First-principles data

| Crystal | Symmetry | Theory | Result | experimental value |
|---|---|---|---|---|
| platinum sulfide PtS2 | P-3m1, No. 164 | PBE+D3(BJ) | cell volume per atom 17.2 A^3/atom | volume = 18.26 Å³/atom (diffraction) |
| Ir-Cu-Al compound IrCuAl | Fmmm, No. 69 | GGA-PBE | enthalpy of formation -0.08 eV atom⁻¹ | - |